Calculated properties

crystal; symmetry; system; theory; average volume per atom [Å3/atom]; experimental value
Se; R-3m; -; vdW-DF2; 30.6; Se (P21/c): volume = 29.81 Å³/atom (299 K, diffraction)
AlInP2; P3m1; -; SCAN; 22.8; -
Ge7C; Pmm2; +2% equibiaxial strain in (010); DFT (r2SCAN); 20.4; -
hexagonal MoP; -; -2% equibiaxial strain in (11-20); r2SCAN+D3(BJ); 13.9; unstrained MoP (P-6m2): volume = 14.35 Å³/atom (diffraction)
Pb2ZnS2Se; C2; -; PET-OMAD-S (machine-learned potential); 24.2; -
Cd4Cu2La3; C2/m; -; DFT-PBEsol; 23.5; -
Sn2CuTe3; Immm; +1.2% [100] uniaxial strain; DFT-PBEsol; 26.7; -
Mo7Ti; Cmmm; -2% equibiaxial strain in (100); DFT-PBEsol; 15.0; -